Simulation summary

According to HSEsol, columbite manganese(II) niobate (remark: of the electrons alone, at long wavelengths) has a refr. index of 2.21 and a birefringence of 0.0994. When LaAlO3 (R-3c) is measured, the band gap is 5.6 eV (perovskite). At the r2SCAN level, rhombohedral lanthanum aluminum oxide (R-3c, rhombohedral) shows a theoretical band gap of 4.38 eV. According to rVV10, the calcium iron antimonide CaFe4Sb12 (Im-3, cubic) has a volume per atom of 23.7 Å^3/atom. As measured, NaF (Fm-3m) has a = 4.62 Å (298 K). According to BEEF-vdW, rock salt sodium fluoride (Fm-3m, cubic) has a length of lattice vector a of 4.731 Å. Experiment gives YAg2 (I4/mmm) a = 3.701, c = 9.201 Å (MoSi2 type). At the SCAN level, the Y-Ag compound YAg2 (I4/mmm, tetragonal) shows a length of lattice vector a of 3.701 Å and a unit-cell edge length c of 9.176 Å. Experiment gives Zr2Ag (I4/mmm) a = 3.246, c = 12.004 Å (MoSi2 type). According to HSEsol, the Zr-Ag compound Zr2Ag (I4/mmm, tetragonal) has a length of lattice vector a of 3.237 Å and a unit-cell edge length c of 11.907 Å. As measured, Fe3Si (Fm-3m) has a Debye temperature of 437 K (calorimetric). According to BEEF-vdW, triiron silicide (Fe3Si) (Fm-3m, cubic) has a v_L of 6.57 km s⁻¹, a transverse sound velocity v_t of 3.40 km s⁻¹ and a Debye temperature of 493 K. Measurements on Li2In2GeSe6 (Cc) find a volume of 25.68 Å³/atom (296 K, diffraction). At the LAK level, Li2In2GeSe6 (Cc, monoclinic) shows a volume per atom of 27.7 Å^3/atom. According to r2SCANh, pyrite-type RhSe2 (Pa-3) has a formation energy from the elements of -0.49 eV per atom. Experimentally, LaTi2Al20 (Fd-3m) has a = 14.771 Å (298 K, diffraction). At the r2SCAN+D4 level, the La-Ti-Al compound LaTi2Al20 (Fd-3m, cubic) shows a length of lattice vector a of 14.603 Å. When La3Se4 (I-43d) is measured, the Debye temperature is 201 K (calorimetric, low-temperature heat capacity). According to PBE+D3, the lanthanum selenide La3Se4 (I-43d, cubic) has a v_L of 4.11 km s⁻¹, a transverse sound velocity v_t of 2.17 km s⁻¹ and a Debye temperature of 245 K. In the lab, Sb2Se3 (Pnma) shows a band gap of 1.29 eV (orthorhombic, (Sb4Se6)n ribbons along c, single crystal, 300 K, optical absorption). According to G₀W₀@PBE, orthorhombic antimony(III) selenide (Pnma, orthorhombic) (on the r2SCAN+rVV10 structure) has a theoretical band gap of 1.38 eV. In the lab, SrO (Fm-3m) shows a C44 of 59 GPa (cubic, single crystal, 300 K). At the BLYP level, rock-salt SrO (Fm-3m) shows an elastic stiffness coefficient c33 of 149 GPa, an elastic stiffness coefficient c44 of 55.3 GPa and an elastic stiffness coefficient c66 of 55.3 GPa. According to HSE06, NaGe3P3 (Pmc21) has a formation energy from the elements of -0.20 eV per atom. Measurements on FeSe2 (Pnnm) find a volume of 16.51 Å³/atom (148 K, diffraction). At the PBE level, marcasite-type iron diselenide (Pnnm, orthorhombic) shows a volume per atom of 16.6 Å^3/atom. Experiment gives MgF2 (P42/mnm) a bulk modulus of 101.9 GPa (298 K, ultrasonic pulse superposition). According to r2SCAN+D4, rutile magnesium difluoride has a compression modulus of 107 GPa. According to PBE0, chalcopyrite zinc tin diphosphide (remark: without LO-TO splitting) has an ω_max(Γ) of 364 1/cm. In the lab, NaBO2 (R-3c) shows a formation enthalpy of -975.7 kJ/mol, or -2.528 eV/atom (298 K). At the optB86b-vdW level, sodium metaborate (NaBO2) (R-3c, rhombohedral) shows a formation energy from the elements of -2.38 eV per atom. As measured, YbPO4 (I41/amd) has a formation enthalpy of -1937 kJ/mol (powder, 298 K, oxide-melt drop solution calorimetry). At the r2SCAN level, ytterbium(III) phosphate (YbPO4) (I41/amd, tetragonal) shows a formation energy from the elements of -3.08 eV per atom. At the RPBE level, the Lu-In compound Lu5In3 (P63/mcm, hexagonal) shows a volume per atom of 28.2 Å^3/atom. According to HSEsol, thenardite-type cadmium orthosilicate has a theoretical band gap of 3.24 eV. When NaSi3BO8 (P-1) is measured, the bulk modulus is 69 GPa (reedmergnerite, single crystal, high-pressure X-ray diffraction). At the SCAN, Reuss's bound, as under hydrostatic pressure level, reedmergnerite (NaSi3BO8) shows a compression modulus of 71 GPa. In experiments on InN (F-43m), the highest zone-centre phonon is 457 cm⁻¹ (film, Raman scattering). According to HSEsol, wurtzite indium mononitride (P63mc, hexagonal) (remark: without LO-TO splitting) has an ω_max(Γ) of 604 1/cm. At the vdW-DF2 level, the Pd-In compound Pd2In3 (P-3m1, trigonal) shows a volume per atom of 23.6 Å^3/atom. At the B3LYP level, EuZnGeS4 (Fddd, orthorhombic) shows a net spin moment of 0.50 μB per atom. When Ga4SnSe7 (Pc) is measured, the volume is 26.25 Å³/atom (293 K, diffraction). According to PBEsol, the gallium tin selenide Ga4SnSe7 (Pc, monoclinic) has a volume per atom of 26.2 Å^3/atom. At the PBEsol level, Ni2Mo3O8 (P63mc) shows a formation energy from the elements of -1.60 eV per atom. Experiment gives Ba2ZnV2O8 (P21/c) a volume of 15.12 Å³/atom (diffraction). According to rVV10, the barium zinc vanadium oxide Ba2ZnV2O8 (P21/c, monoclinic) has a volume per atom of 15.5 Å^3/atom. When La2O3 (P-3m1) is measured, the band gap is 5.4 eV. According to MS2, hexagonal La2O3 (P-3m1) has a theoretical band gap of 4.00 eV. According to HSE06, orthorhombic perovskite terbium orthoferrite (on the r2SCAN+D4 structure) (remark: on the structure from r²SCAN+D4, of the electrons alone, at long wavelengths) has a refr. index of 2.24 and a birefringence of 0.0477. Experimentally, SnTe (Fm-3m) has a shear modulus of 20.8 GPa (isotropic average of measured elastic constants), a Young's modulus of 51.2 GPa (ultrasonic pulse echo), a Poisson's ratio of 0.267 (isotropic average of measured elastic constants), a C11 of 109.3 GPa (298 K) and a C12 of 7.5 GPa (298 K). According to r2SCAN+D4, rock-salt SnTe (Fm-3m) has an isotropic modulus of rigidity of 31.5 GPa, a polycrystalline elastic modulus E of 76.9 GPa, a Poisson coefficient ν in the isotropic approximation of 0.219, an elastic stiffness coefficient c11 of 133 GPa, an elastic stiffness coefficient c12 of 1.8 GPa and an elastic stiffness coefficient c13 of 1.8 GPa. According to HSEsol, Heusler Ni2NbGa (Fm-3m, cubic) has a formation energy from the elements of -0.43 eV per atom.